Computed values

Compound & Symmetry & Case & experiment & Functional & Remark & Result \\
\hline
SnSiO$_{4}$ & P-6m2 & - & - & DFT-r2SCAN & - & electron effective mass 0.58 mₑ \\
NiCO3 & R-3c & +1% biaxial strain in the (0001) plane & NiCO3 (R-3c): ordered moment 1.9 μB (for Ni, at 4.5 K, by neutron diffraction, on a powder) & DFT-r2SCAN & - & largest atomic spin magnetic moment 1.686 μB; energy relative to the unstrained structure 1.665 meV atom⁻¹; mean in-plane stress (negative in compression) 3.274 GPa \\
Fe$_{3}$Co$_{3}$Pb$_{2}$C$_{2}$ & Pmmm & +1.5% biaxial strain parallel to (100), zero out-of-plane strain & - & DFT-PBEsol & - & magnetic moment per atom 0.66 μ_B/atom \\
SnS$_{2}$ (stannic sulfide) & I-42d & +2.4% isotropic strain within the (001) plane & unstrained SnS2 (P-3m1): static permittivity 17.8 (in the basal plane) & DFT-PBE & - & total (electronic + ionic) dielectric constant 8.6 \\
c-boron monoarsenide & - & - & smallest direct gap 4.12 eV (298 K, ellipsometry) & HSE06+D3(BJ) & - & computed minimum direct energy gap 4.098 eV \\
LiAlBiNbO$_{6}$ & Pm & - & - & vdW-DF-cx & - & enthalpy of formation -2.53 eV atom⁻¹ \\
Lu$_{2}$Ge$_{2}$O$_{5}$ & P-3m1 & under 8 GPa & - & DFT-r2SCAN & - & electron effective mass 0.38 mₑ \\
CsCl-type InSe & Pm-3m & - & - & revTPSS & doubtful: it includes the strain energy of another functional's geometry & structural energy difference relative to the I4/mcm form 180.9 meV atom⁻¹ \\
WSn$_{2}$S$_{3}$Se$_{3}$ & P3m1 & - & - & DFT-PBE & - & D(E) averaged from about 0.2 eV below to about 0.2 eV above E$_{F}$ 0.203 states/eV per atom \\
MgAl$_{2}$S$_{4}$ (magnesium thioaluminate) & Fd-3m & - & MgAl2S4 (Pnma): volume 19.10 Å³/atom (diffraction) & DFT-r2SCAN & - & V/N 18.9 Å³/atom \\
Ba$_{3}$ZrTi$_{2}$O$_{9}$ & P4/mmm & +1.5% isotropic strain within the (100) plane & - & DFT-PBEsol & - & mean in-plane stress (negative in compression) 4.952 GPa \\
MnZnO$_{3}$ & R32 & -3% isotropic strain within the (0001) plane & - & DFT-PBEsol & - & magnetic moment per atom 0.00 μ_B/atom \\
Ti$_{4}$TaW$_{3}$C$_{4}$ & Cm & - & - & DFT-r2SCAN & - & distance from carbon to the closest atom in its first coordination shell 2.072 Å; distance from carbon to the furthest atom in its first coordination sphere 2.175 Å \\
Sc$_{2}$O$_{3}$ (scandium sesquioxide) & Ia-3 & at the lattice parameters of In$_{2}$O$_{3}$ & - & DFT (LDA) & - & reciprocal of the direction-averaged inverse hole effective mass 1.452 mₑ \\
CuSbCl$_{4}$ & C2/m & - & - & DFT (LDA) & - & enthalpy of formation -0.78 eV atom⁻¹ \\
SnSi$_{3}$O$_{8}$ & P3 & +3% biaxial strain parallel to (0001), zero out-of-plane strain & - & DFT-PBEsol & - & avg. NN distance r$_{NN}$ 1.650 Å; distance from oxygen to the closest atom in its first coordination shell 1.617 Å; distance from oxygen to the furthest atom in its first coordination sphere 1.634 Å \\